Ca3MnO6Sc (C2/c, no. 15)
functional: PBE+U
unit-cell parameter a: 8.832 angstrom
unit-cell parameter b: 9.381 angstrom
c lattice constant: 6.646 angstrom
angle β between the conventional lattice vectors a and c: 91.90 deg

HfTi3O8 (Cmmm), +2% uniaxial strain along [100]
functional: PBE
unit-cell parameter a: 6.755 angstrom
unit-cell parameter b: 6.678 angstrom
c lattice constant: 6.037 angstrom
density ρ: 5.489 g/cm^3
mean nearest-neighbour distance: 1.975 angstrom
smallest first-neighbour distance of titanium: 1.962 angstrom

hcp Ni (P63/mmc), spins ferromagnetic
functional: PBE
unit-cell parameter a: 2.485 angstrom
c lattice constant: 4.081 angstrom
density ρ: 8.930 g/cm^3
mean nearest-neighbour distance: 2.485 angstrom
experiment: Ni (cubic, Fm-3m): density = 8.9 g/cm³ (293 K); Ni (α, hcp, P63/mmc): a = 2.495, c = 4.088 Å (298 K)

CoFe2Pd (P4/mmm, no. 123)
functional: PBE
unit-cell parameter a: 2.744 angstrom
c lattice constant: 6.741 angstrom
density ρ: 9.063 g/cm^3
mean nearest-neighbour distance: 2.515 angstrom

Mo2N5Ti2Zr (C2/m, no. 12), -2% isotropic strain within the (001) plane
functional: PBE
unit-cell parameter a: 9.615 angstrom
unit-cell parameter b: 4.233 angstrom
c lattice constant: 6.852 angstrom
density ρ: 7.331 g/cm^3
mean nearest-neighbour distance: 2.076 angstrom
smallest first-neighbour distance of molybdenum: 2.076 angstrom

CuGeS5Sb2 (P3m1, no. 156)
functional: rev-vdW-DF2
unit-cell parameter a: 3.795 angstrom
c lattice constant: 14.93 angstrom
density ρ: 4.815 g/cm^3
mean nearest-neighbour distance: 2.614 angstrom
smallest first-neighbour distance of sulfur: 2.500 angstrom
first-shell S bond distance (max.): 2.877 angstrom

GaSb (gallium(III) antimonide) (P4/mmm, no. 123), under 1.5 GPa pressure
functional: PBEsol
unit-cell parameter a: 3.203 angstrom
c lattice constant: 4.385 angstrom
density ρ: 7.070 g/cm^3
mean nearest-neighbour distance: 3.152 angstrom
smallest first-neighbour distance of gallium: 3.152 angstrom
first-shell Ga bond distance (max.): 3.203 angstrom
experiment: GaSb (F-43m) at ambient pressure: density = 5.61 g/cm³ (300 K)

ScNbO4 (scandium orthoniobate) (P-4m2, no. 115), under 20 GPa pressure
functional: PBE
unit-cell parameter a: 3.430 angstrom
c lattice constant: 4.998 angstrom
density ρ: 5.701 g/cm^3
mean nearest-neighbour distance: 1.993 angstrom
smallest first-neighbour distance of scandium: 2.022 angstrom
first-shell Sc bond distance (max.): 2.022 angstrom

AlGaHgS4 (P2, no. 3)
functional: PBEsol
unit-cell parameter a: 5.509 angstrom
unit-cell parameter b: 10.22 angstrom
c lattice constant: 5.513 angstrom
density ρ: 4.554 g/cm^3
mean nearest-neighbour distance: 2.310 angstrom
angle β between the conventional lattice vectors a and c: 90.00 deg

Fe4Ni3Pt (C2/m, no. 12), +1.5% isotropic strain within the (001) plane
functional: PBE
unit-cell parameter a: 8.287 angstrom
unit-cell parameter b: 3.679 angstrom
c lattice constant: 7.128 angstrom
density ρ: 10.14 g/cm^3
mean nearest-neighbour distance: 2.498 angstrom
smallest first-neighbour distance of iron: 2.469 angstrom

NiPt2Ru (P4/mmm, no. 123)
functional: PBEsol
unit-cell parameter a: 3.774 angstrom
c lattice constant: 3.790 angstrom
density ρ: 16.92 g/cm^3
mean nearest-neighbour distance: 2.669 angstrom
smallest first-neighbour distance of platinum: 2.669 angstrom
first-shell Pt bond distance (max.): 2.674 angstrom

rock-salt InAs (Fm-3m), -0.8% biaxial strain in the (111) plane
functional: r2SCAN
unit-cell parameter a: 5.670 angstrom
density ρ: 6.915 g/cm^3
mean nearest-neighbour distance: 2.835 angstrom
smallest first-neighbour distance of indium: 2.835 angstrom
first-shell In bond distance (max.): 2.835 angstrom
εzz (z normal to the (111) plane): 0.692 %
experiment: unstrained InAs (F-43m): density = 5.66 g/cm³ (given as specific gravity)

zinc-blende Sn0.5Ge0.5, under 4.5 GPa pressure
functional: PBE
unit-cell parameter a: 6.044 angstrom
density ρ: 5.758 g/cm^3
mean nearest-neighbour distance: 2.617 angstrom
smallest first-neighbour distance of tin: 2.617 angstrom
first-shell Sn bond distance (max.): 2.617 angstrom
relative volume change: -7.854 %

ordered Hf0.5Ti0.5S2, sheet
functional: PBE
unit-cell parameter a: 3.542 angstrom
unit-cell parameter b: 6.132 angstrom
mean nearest-neighbour distance: 2.467 angstrom
thickness d from the bottommost to the topmost atom: 2.899 angstrom

Ge2Si (P3m1, no. 156)
functional: r2SCAN
unit-cell parameter a: 3.934 angstrom
c lattice constant: 19.51 angstrom
density ρ: 4.403 g/cm^3
mean nearest-neighbour distance: 2.411 angstrom
smallest first-neighbour distance of silicon: 2.392 angstrom
first-shell Si bond distance (max.): 2.418 angstrom

ordered Ta0.5Nb0.5Co2 (P-6m2, no. 187), +0.8% isotropic strain within the (0001) plane
functional: PBE
unit-cell parameter a: 4.805 angstrom
c lattice constant: 7.683 angstrom
density ρ: 11.02 g/cm^3
mean nearest-neighbour distance: 2.503 angstrom
smallest first-neighbour distance of tantalum: 2.764 angstrom
first-shell Ta bond distance (max.): 2.940 angstrom

Li2TaNbS6 (P4/m), at 6 GPa
functional: PBE
unit-cell parameter a: 6.247 angstrom
c lattice constant: 4.737 angstrom
density ρ: 4.313 g/cm^3
mean nearest-neighbour distance: 2.444 angstrom
mean distance between the sulfur site and the 2 closest atoms: 2.390 angstrom

antifluorite dirubidium selenide (Fm-3m, no. 225), under 4 GPa pressure
functional: r2SCAN
unit-cell parameter a: 7.595 angstrom
density ρ: 3.789 g/cm^3
mean nearest-neighbour distance: 3.289 angstrom
smallest first-neighbour distance of selenium: 3.289 angstrom
first-shell Se bond distance (max.): 3.289 angstrom
relative volume change: -16.11 %
experiment: Rb2Se (Fm-3m) at ambient pressure: a = 8.01 Å (quoted from the D'Ans-Lax handbook), density = 3.22 g/cm³

Sn2GeSi3N8 (Pm), +2.4% uniaxial strain along [001]
functional: r2SCAN
unit-cell parameter a: 7.864 angstrom
unit-cell parameter b: 3.093 angstrom
c lattice constant: 8.147 angstrom
density ρ: 4.791 g/cm^3
mean nearest-neighbour distance: 1.814 angstrom
smallest first-neighbour distance of nitrogen: 1.739 angstrom

Co2Ni (Cm, no. 8), +3% axial strain in the [001] direction
functional: r2SCAN
unit-cell parameter a: 9.042 angstrom
unit-cell parameter b: 2.440 angstrom
c lattice constant: 6.062 angstrom
density ρ: 9.095 g/cm^3
mean nearest-neighbour distance: 2.428 angstrom
smallest first-neighbour distance of cobalt: 2.419 angstrom

B2C3Hf2Ti3 (Cm, no. 8), +0.5% isotropic strain within the (010) plane
functional: PBE
unit-cell parameter a: 10.17 angstrom
unit-cell parameter b: 4.553 angstrom
c lattice constant: 7.216 angstrom
density ρ: 7.810 g/cm^3
mean nearest-neighbour distance: 2.217 angstrom
smallest first-neighbour distance of carbon: 2.144 angstrom

Sr2CrAlO5 (Ima2)
functional: PBE+U
unit-cell parameter a: 14.79 angstrom
unit-cell parameter b: 5.824 angstrom
c lattice constant: 5.582 angstrom

hexagonal cadmium(II) telluride (P6_3mc, no. 186)
functional: PBEsol
unit-cell parameter a: 4.569 angstrom
c lattice constant: 7.495 angstrom
density ρ: 5.884 g/cm^3
mean nearest-neighbour distance: 2.801 angstrom
smallest first-neighbour distance of cadmium: 2.801 angstrom
first-shell Cd bond distance (max.): 2.806 angstrom
experiment: a = 4.6, c = 7.5 Å (wurtzite), density = 5.9 g/cm³ (wurtzite, 300 K)

ordered Ga0.875Al0.125P (P-4m2, no. 115), -1.2% isotropic strain within the (001) plane
functional: PBEsol
unit-cell parameter a: 3.804 angstrom
c lattice constant: 21.99 angstrom
density ρ: 3.981 g/cm^3
mean nearest-neighbour distance: 2.346 angstrom
smallest first-neighbour distance of gallium: 2.345 angstrom
first-shell Ga bond distance (max.): 2.348 angstrom

BrGa2N (R3m, no. 160), under 1 GPa pressure
functional: PBEsol
unit-cell parameter a: 3.271 angstrom
c lattice constant: 24.28 angstrom
density ρ: 5.169 g/cm^3
mean nearest-neighbour distance: 2.271 angstrom
average first-shell bond length around the Ga site: 2.935 angstrom

stannite-type copper cadmium tin sulphide, +2.4% isotropic strain within the (001) plane
functional: r2SCAN
unit-cell parameter a: 5.719 angstrom
c lattice constant: 10.53 angstrom
density ρ: 4.693 g/cm^3
mean nearest-neighbour distance: 2.373 angstrom
smallest first-neighbour distance of tin: 2.443 angstrom
first-shell Sn bond distance (max.): 2.443 angstrom
experiment: unstrained Cu2CdSnS4 (I-42m): a = 5.586, c = 10.83 Å (298 K); unstrained Cu2CdSnS4 (tetragonal, I-42m): density = 4.77 g/cm³ (calculated from X-ray cell)

Ge2MgO6Zn (R3, no. 146), +1.6% axial strain in the [0001] direction
functional: PBEsol
unit-cell parameter a: 4.963 angstrom
c lattice constant: 14.06 angstrom
density ρ: 5.499 g/cm^3
mean nearest-neighbour distance: 1.912 angstrom
smallest first-neighbour distance of zinc: 1.993 angstrom
first-shell Zn bond distance (max.): 1.993 angstrom

CeLaCo2Si2 (P4mm), -1% biaxial strain in the (001) plane
functional: PBEsol
unit-cell parameter a: 3.943 angstrom
c lattice constant: 6.999 angstrom
density ρ: 6.913 g/cm^3
mean nearest-neighbour distance: 2.514 angstrom
smallest first-neighbour distance of cobalt: 2.284 angstrom
first-shell Co bond distance (max.): 2.309 angstrom

HfSe8Sn3 (Cmmm, no. 65), under 1 GPa pressure
functional: PBEsol
unit-cell parameter a: 10.29 angstrom
unit-cell parameter b: 11.17 angstrom
c lattice constant: 5.181 angstrom
density ρ: 6.507 g/cm^3
mean nearest-neighbour distance: 2.774 angstrom
smallest first-neighbour distance of selenium: 2.611 angstrom

MnNb2O6 (manganese(II) niobate) (P4_2/mnm, no. 136), +1.6% axial strain in the [110] direction
functional: PBEsol
unit-cell parameter a: 4.778 angstrom
c lattice constant: 9.153 angstrom
density ρ: 5.352 g/cm^3
mean nearest-neighbour distance: 2.002 angstrom
smallest first-neighbour distance of oxygen: 1.984 angstrom
first-shell O bond distance (max.): 2.143 angstrom
experiment: unstrained MnNb2O6 (columbite, Pbcn): density = 5.316 g/cm³ (X-ray density)

BiFe2O6Ti (R3, no. 146), +3% isotropic strain within the (0001) plane
functional: PBEsol
unit-cell parameter a: 5.428 angstrom
c lattice constant: 13.53 angstrom
density ρ: 6.704 g/cm^3
mean nearest-neighbour distance: 2.008 angstrom
smallest first-neighbour distance of titanium: 1.960 angstrom
first-shell Ti bond distance (max.): 2.055 angstrom

NiPt2Si4Ti (Pm, no. 6), -2% isotropic strain within the (010) plane
functional: PBEsol
unit-cell parameter a: 5.356 angstrom
unit-cell parameter b: 3.575 angstrom
c lattice constant: 5.919 angstrom
density ρ: 8.924 g/cm^3
mean nearest-neighbour distance: 2.389 angstrom
smallest first-neighbour distance of nickel: 2.337 angstrom